First-principles data

Task: estimate the PBE+U result for MnNi2B2O6 (Pnnm).
Answer: average volume per atom 9.8 Å3/atom

Task: estimate the PBEsol result for YSc (P-6m2, no. 187) (+2.4% equibiaxial strain in (0001)).
Answer: average volume per atom 28.3 Å3/atom

Q: What does PET-OMat-S (machine-learned potential) give for Cs2AgBiIBr5 (I4mm, no. 107)?
A: The average volume per atom is 39.2 Å3/atom.

Q: What does PBEsol give for wurtzite zinc sulfide (P63mc, no. 186) (B4-type starting model)?
A: The average volume per atom is 19.2 Å3/atom.
Measurements on it find a volume of 19.81 Å³/atom (diffraction).